Simulation summary

With GGA-PBE, we obtain for a thin film exposing the (100) face of nickel monosilicide (NiSi) (about 8 Å thick, with Ge for the outermost Si) an E_vac − E_F of 4.68 eV.

With GGA-PBEsol, we obtain for GeWO5 (space group Pmma) (remark: doubtful: the gap is so narrow that the bands may be inverted) a harmonic mean of the directional hole effective masses of 2.432 m₀.

Calculations on Sb2S3 (space group C2/m) with PBE+D3(BJ) yield a unit cell dimension a of 14.01 Å, a b lattice parameter of 3.796 Å, a c-axis lattice parameter of 9.005 Å, a mass density of 4.735 g/cc, an average distance from each atom to its closest neighbor of 2.514 Å and a ∠(a, c) of the conventional cell of 95.67 degrees. Measurements on Sb2S3 (Pnma) find a density of 4.6 g/cm³ (293 K).

With GGA-PBEsol, we obtain for In6N5P (space group P3m1) an electronic density of states near the Fermi level (within about 0.4 eV) of 0.073 states/eV per atom.

Calculations on Mg2Sc (space group P6_3/mmc) with r²SCAN yield a calculated energy band gap of 0.00 eV.

With MACE-MPA-0 (machine-learned potential), we obtain for a neutral Sn vacancy in Cu3Sn (space group P63/mmc) (24-atom cell, Sn-rich) a formation energy E_f of 1.41 eV.

With GGA-PBEsol, we obtain for the Ga_Ge defect in beta-molybdenum digermanide (1 in 18) an electronic density of states near the Fermi level (within about 0.4 eV) of 0.285 states/eV per atom.

With r²SCAN, we obtain for the V_Zr (q = 0) defect in ZrNbN2 (space group P-6m2) (36-atom cell) an electronic density of states near the Fermi level (within about 0.4 eV) of 0.291 states/eV per atom.

Calculations on the Ge_Al defect (site 2 of 2) in D022 vanadium trialuminide (1 in 27) with GGA-PBE yield a substitution energy E_sub of 0.47 eV.

Calculations on an isolated sheet of Ge4H (with Cl for the outermost H) with LAK yield a VBM depth below vacuum of 6.15 eV.

Calculations on the (110) surface plane of chalcopyrite silver selenogallate (8.6 Å film) with GGA-PBE yield a calculated energy band gap of 1.31 eV. In experiments on bulk AgGaSe2 (I-42d), the band gap is 1.7 eV (optical absorption edge).

With GGA-PBE, we obtain for N substituting for O (site 3 of 3) in Ta2O5 (space group Pmmn) (5% N) a calculated energy gap between occupied and unoccupied states of 0.921 eV.

With SevenNet-0 (machine-learned potential), we obtain for HfZrTi2Si8 (space group Cm) a bulk modulus B_0 of 130 GPa.

With SevenNet-0+D3(BJ) (machine-learned potential), we obtain for the (010) surface plane of In4GaAs2Sb3 (space group Cm) (8.9 Å film) a surface formation energy of 0.53 J m⁻².

Calculations on LuAgSe2 (space group P2_12_12_1) with r²SCAN yield a unit cell dimension a of 4.147 Å, a b lattice parameter of 6.806 Å, a c-axis lattice parameter of 13.58 Å, a mass density of 7.640 g/cc, an average distance from each atom to its closest neighbor of 2.734 Å and a minimum distance between any two atoms of 2.706 Å. As measured, it has a density of 7.64 g/cm³ (orthorhombic, AgErSe2 type, X-ray density).

Calculations on the (110) surface plane of L10-ordered MnGa (9.6 Å film) with r²SCAN yield an electronic density of states near the Fermi level (within about 0.2 eV) of 0.602 states/eV per atom, a spin polarisation near the Fermi level of -31.34 % and a highest spin moment of any atom of 3.708 Bohr magnetons.